crystal & space group & case & method & remark & result & experimental value \\
\hline
C3Nb2Zr & P-3m1 & (10-12) surface & r2SCAN meta-GGA & - & E_vac − EF 3.46 eV & - \\
TaON & C2/m & - & BSE on r²SCAN & - & linear dichroism at the O 1s absorption edge 4.23 Mb; energy of the first O K-edge peak below the conduction band minimum (BSE) -0.4 eV & - \\
CuNdSb2 & P4/nmm & - & r2SCAN meta-GGA & - & V/N 24.1 Å³ per atom & volume 23.15 Å³/atom (diffraction) \\
Sc2RuSi2 & C2/m & - & linear response in r²SCAN & - & electron-phonon coupling constant λ 0.42 & - \\
Pr3Pt4 & R-3 & - & r2SCAN meta-GGA & - & bulk modulus 106 GPa & - \\
AsGaInP & R3m & - & r²SCAN+rVV10 & - & V/N 24.0 Å³ per atom & - \\
IrNiScSi3 & I4/mmm & (0 0 1) surface, spin-restricted & r2SCAN meta-GGA & - & E_vac − EF 4.61 eV & - \\
Sr3CaAu & Cm & - & r2SCAN meta-GGA & the magnetic order is undecided & largest atom-resolved magnetic moment 0.04 μ_B; saturation magnetization 0.01 T; spin polarization ratio at the Fermi energy (absolute value) 2 % & - \\
Ca3Ga2Ge2SiO12 & I41/acd & (110) surface & r2SCAN meta-GGA & - & surface energy per unit area 1.44 J/m2 & - \\
CsMgVF6 & Imma & temperature: 300 & HSE06 hybrid DFT & without scattering by spins & maximum directional lattice thermal conductivity κ_lat at T = 300 K (BTE with HSE06 force constants) 1.77 W/m·K; isotopically pure mean κL at 300 K (HSE06, BTE) 1.62 W/m·K; BTE-calculated a-axis lattice thermal conductivity κL at T = 300 K at the HSE06 level 1.77 W/m·K; b-axis lattice thermal conductivity at 300 K (HSE06, phonon BTE) 1.59 W/m·K; κL,c (300 K, BTE, HSE06) 1.47 W/m·K & - \\
AgPt2Se4 & P2/m & - & r²SCAN+rVV10 with the gap of HSE06, with independent particles & - & max. principal RI (λ = 1550 nm) 4.32 & - \\
PbFCl-type FLaS & - & - & r2SCAN meta-GGA & - & calculated lowest direct bandgap 1.87 eV & optical gap 3.0 eV (tetragonal, PbFCl type, diffuse reflectance) \\